## Sr₅AgO₆ (C2/m)
r²SCAN+D4 results
volume: 16.4 Å³ per atom

## LaRuZn, (101̄0) slab, thickness: approx. 12 Å, indexing: ordered cell
N12 results
work function: 2.49 eV

## Hf₃MnIr₂ (P4/mmm), neutral B interstitial (Bᵢ), cell size N_atoms = 24
DFT (LDA) results
density of states within about 0.4 eV of the Fermi level: 0.584 states/eV per atom

## KAu₂AsO₄ (I4̄2m)
DFT (r2SCAN) results
density of states within about 0.4 eV of the Fermi level: 0.181 states/eV per atom

## CaLa4Ag5 (P4/mmm)
BEEF-vdW results
density of states within about 0.2 eV of the Fermi level: 1.060 states/eV per atom

## BeCdSe₂ (P4̄m2), neutral Cd vacancy (V_Cd), vs. pure elements, 32 atoms/cell
DFT (r2SCAN) results
defect formation energy: 2.96 eV

## Pb₂Bi₂S₃Po₂ (P3̄m1), neutral Po interstitial (Poᵢ), cell size N_atoms = 36
DFT (LDA) results
remark: doubtful
net spin moment of the cell: 0.424 μB
largest spin moment on one atom: 0.167 μB

## TiVMo₂N₄ (P3m1)
MACE-MPA-0 (machine-learned potential) results
bulk modulus: 369 GPa

## In₅Ga₃As₈ (Pm), neutral In interstitial (Inᵢ), vs. pure elements, 32 atoms/cell
SCAN+rVV10 results
remark: doubtful: it includes the strain energy of another functional's geometry
defect formation energy: 2.86 eV

## RbTe (P6̄2m), neutral Rb vacancy (V_Rb) (site 1 of 2), cell size N_atoms = 36
HISS results
remark: doubtful
net spin moment of the cell: 1 μB

## Mg₅In (Amm2), (100) face, film thickness 8.1 Å
DFT-PBEsol results
remark: doubtful
density of states within about 0.2 eV of the Fermi level: 0.364 states/eV per atom

## Zr₃Pt₂PdZn₃ (P6̄2m), (101̄0) face, film thickness 12.4 Å
hybrid DFT (HSE06) results
calculated band gap: 0.00 eV

## Rb₂H₂SeO₂Cl₄ (Cmc2₁), neutral H interstitial (Hᵢ), cell size N_atoms = 44
DFT-PBEsol results
net spin moment of the cell: 1 μB
largest spin moment on one atom: 0.203 μB

## SrMg5O6 (C2/m)
vdW-DF-cx results
hole mass (harmonic mean over directions): 0.908 m_e

## Be2SSe (P-4m2), P substituting for S, 1 in 16
DFT-PBEsol results
remark: doubtful: the moment doesn't fit the electron count, so bands are partly filled on this k-mesh
net spin moment of the cell: 0.699 μB
largest spin moment on one atom: 0.131 μB

## In₂TaNbO₈ (P2)
SevenNet-0 (machine-learned potential) results
bulk modulus: 158 GPa

## TaNi3 (R-3m), (0001) surface, 6.4 Å film
DFT (r2SCAN) results
mean distance to the nearest neighbour: 2.529 Å
distance between the film's outermost nuclei: 4.221 Å
shortest distance between two atoms: 2.525 Å

## Y8PtGe3Te4 (R-3m), neutral Ge vacancy, 32-atom cell
BEEF-vdW results
density of states within about 0.4 eV of the Fermi level: 0.523 states/eV per atom

## HgGeTe (P3m1), substitutional Ga impurity at the Hg site (Ga_Hg), 25% Ga substitution
MS-PBEl results
density of states within about 0.4 eV of the Fermi level: 0.340 states/eV per atom

## Ni₂H (P3̄m1)
r²SCAN+rVV10 results
remark: doubtful: it includes the strain energy of another functional's geometry
energy of formation: 0.03 eV per atom
expt.: NiH0.5 (alloy): formation enthalpy = -2.2 kJ/mol (298 K, calorimetry)

## Mg2Cd4SeS4Te (Cm)
hybrid DFT (HSE06) results
energy of mixing from Mg2Cd4Se5Te and Mg2Cd4S5Te in the Cm structure: 1.771 meV/atom

## SrMg6Ge2 (P4/mmm), Ga substituting for Ge, 1 in 8
PBEsol+D3(BJ) results
remark: doubtful: it includes the strain energy of another functional's geometry
substitution energy: 0.29 eV

## CuMoO₄-III (P1̄)
DFT-PBEsol results
remark: not the ground state
spin polarisation near the Fermi level: -15.15 %
largest spin moment on one atom: 0.540 μB

## Hf₆Al₂N (Fm3̄m), neutral H interstitial (Hᵢ), vs. pure elements, 36 atoms/cell
r²SCAN+SOC results
remark: doubtful: it includes the strain energy of another functional's geometry
defect formation energy: -0.47 eV

## LaAuSi (P-6m2)
r²SCAN+D3(BJ) results
density of states within about 0.2 eV of the Fermi level: 0.616 states/eV per atom
mean Fermi velocity: 2.919 10⁵ m/s

## D03 Fe₃Ge, substitutional Ag impurity at the Ge site (Ag_Ge), 1 in every 8 substituted
DFT-PBEsol results
density of states within about 0.4 eV of the Fermi level: 0.934 states/eV per atom
spin polarisation near the Fermi level: -8.79 %
net spin moment of the cell: 43.32 μB
largest spin moment on one atom: 2.556 μB

## Sc₃InN₄ (Pmmn), (010) face, film thickness 11.3 Å
DFT-PBEsol results
electron affinity: 3.28 eV

## TiSe₂ (P6₃/mmc), isolated sheet, 3 monolayers
r²SCAN+D3(BJ) results
cleavage energy: 0.15 J/m²

## wolframite-type GaTaO₄ (P2/c), substitutional Bi impurity at the Ga site (Bi_Ga), 1 in every 4 substituted
DFT (LDA) results
calculated widest gap near the Fermi level: 2.490 eV
calculated gap between filled and empty levels: 2.490 eV
expt.: undoped GaTaO4 (P2/c): band gap = 4.61 eV (powder, diffuse reflectance)

## Pt3TeS2Se3 (P3m1), neutral Pt vacancy (next to 3 Se and 3 Te), 36-atom cell
r²SCAN+D3(BJ) results
mean outward shift of the defect site's first shell of neighbours: -0.024 Å
largest shift of a host atom: 0.760 Å

## TaMnCo₂ (Fm3̄m), substitutional vanadium impurity at the Mn site, 1 in every 8 substituted
DFT-PBEsol results
density of states within about 0.4 eV of the Fermi level: 0.833 states/eV per atom
spin polarisation near the Fermi level: 20.88 %
net spin moment of the cell: 43.69 μB
largest spin moment on one atom: 3.322 μB

## SrTiIr (P4/nmm), substitutional Zr impurity at the Ti site (Zr_Ti), 1 in every 8 substituted
DFT-PBEsol results
density of states within about 0.4 eV of the Fermi level: 0.922 states/eV per atom